Compound; Symmetry; System; Theory; Remark; Electron work function [eV]; lab value
graphite (C); No. 194; freestanding sheet, 2-layer-thick film; DFT (LDA); -; 4.5; C (graphene, P63/mmc): work function = 4.6 eV (monolayer)
GeSiW (0001) surface; No. 153; slab thickness = 11.1 Å; DFT-HSE06; doubtful; 4.4; -
GeSiTi (001) surface; No. 15; slab thickness = 4.4 Å; DFT (LDA); -; 4.0; -
CHf₂N₂Zr (001) surface; No. 139; slab thickness = 20.8 Å; DFT-PBEsol; -; 2.5; -
BiSbTe4; C2/m; (010) surface, 6.9 Å film; DFT-PBEsol; -; 4.7; -
HfSi₄Ti (010) surface; No. 38; slab thickness = 3.6 Å; optB88-vdW; -; 4.5; -
ZrTiGeSi3; C2; (100) surface, 6.5 Å film; DFT-PBE; -; 3.8; -
CuSe; P4/nmm; sheet, 4 layers; revPBE+D3(BJ); -; 5.3; -
NbSi₆Ta₂ (001) surface; No. 21; slab thickness = 6.6 Å; vdW-DF-C09; -; 4.2; -
As₂Te₃; -; S replacing As (SAs) (6-fold site) in a sheet, 1 out of 12; DFT-PBEsol; -; 4.2; -
Pt₂Si₃ (0001) surface; No. 194; slab thickness = 12.1 Å; DFT-PBE; -; 4.3; -
Si₂WZr (010) surface; No. 26; slab thickness = 10.0 Å; DFT-PBE; -; 3.5; -